DFT results

With r2SCAN+U, we obtain for cubic Na₂WO₄ a formation energy per atom of -2.28 eV/atom. When it is measured, the formation enthalpy is -370.2 kcal/mol (298 K). Calculations on Ba₂Mg(BO₃)₂ (R3̄m, No. 166) with a learned potential, harmonic, on a structure that the potential relaxed and DFT didn't yield a frequency of the softest zone-centre optic mode with a machine-learning interatomic potential (negative when imaginary) of 62 cm^-1, a highest Γ-point phonon frequency without LO-TO splitting (machine-learning potential) of 1242 cm^-1, a minimum phonon frequency over cell-doubling q-points with a machine-learned interatomic potential (negative values denote imaginary frequencies) of 47 cm^-1, a most negative phonon frequency (MLIP, 0 if no imaginary modes) of 0 cm^-1, a highest phonon frequency from a machine-learned interatomic potential of 1362 cm^-1 and a mean phonon frequency ⟨ω⟩ (MLIP) of 466 cm^-1. Calculations on FeAlSi (Cmce) with r2SCAN yield a shear elastic modulus of 82 GPa and a Young modulus of 197 GPa. With r2SCAN+U, we obtain for Ruddlesden-Popper Sr₄Fe₃O₁₀ a bulk modulus B_0 of 145 GPa. With r2SCAN, we obtain for Zr₃Cu₄Si₂ (zirconium copper silicide) (P6̄2m, No. 189) a shear elastic modulus of 84 GPa and a Young modulus of 212 GPa. With r2SCAN, we obtain for 2H-SnS₂ (carriers: electrons, per-atom: 0.05) a superconducting critical temperature T_c with 0.05 added electrons per atom in r2SCAN of 5.7 K, a superconducting critical temperature T_c at an electron doping of 0.05 per atom (anisotropic theory, r2SCAN) of 5.7 K, a r2SCAN electron-phonon coupling constant λ at a doping of 0.05 electrons per atom of 0.62 and an Allen-Dynes logarithmic average frequency ω_ln for n-type doping of 0.05 carriers per atom, calculated with r2SCAN of 20.9 meV. Calculations on Pd₇Cu intermetallic (Fm3̄m, No. 225) with r2SCAN (remark: the magnetic order is undecided) yield a magnetization M of 0.23 μB per atom. Calculations on CsLaO₂ (cesium lanthanum oxide) (P6₃/mmc, No. 194) with r2SCANh yield an ε(0) of 19.7. With r2SCAN+rVV10, we obtain for WC-type ZrTe an average volume per atom of 24.0 Å3/atom. When it is measured, the volume is 23.68 Å³/atom (diffraction). Calculations on ZrSiTe (P4/nmm, No. 129) with Eliashberg theory (on r2SCAN's linear response, with PBEsol's spin-orbit correction) yield a Sommerfeld coefficient γ (r2SCAN, SOC-corrected where applicable) of 1.91 mJ/(mol K²), an anisotropic Eliashberg T_c (r2SCAN, with any spin-orbit correction) of 0.0 K, an EPC constant λ (r2SCAN, SOC-corrected where applicable) of 0.20, a r2SCAN-based isotropic Migdal–Eliashberg critical temperature corrected for spin-orbit interaction where applicable of 0.0 K, a λ⟨ω²⟩ of 159 meV² and an Allen-Dynes logarithmic average frequency ω_ln (r2SCAN, any SOC correction included) of 22.6 meV. With HSE06, we obtain for Ca₂Ti₃O₈ (calcium titanium oxide) (C2/m, No. 12) a calculated minimum direct band gap of 4.69 eV, a crystal density of 3.67 g/cm^3 and an energy relative to competing phases of -5 meV per atom. With r2SCAN, we obtain for orthorhombic Gd₂TiO₅ a formation energy per atom of -3.66 eV/atom.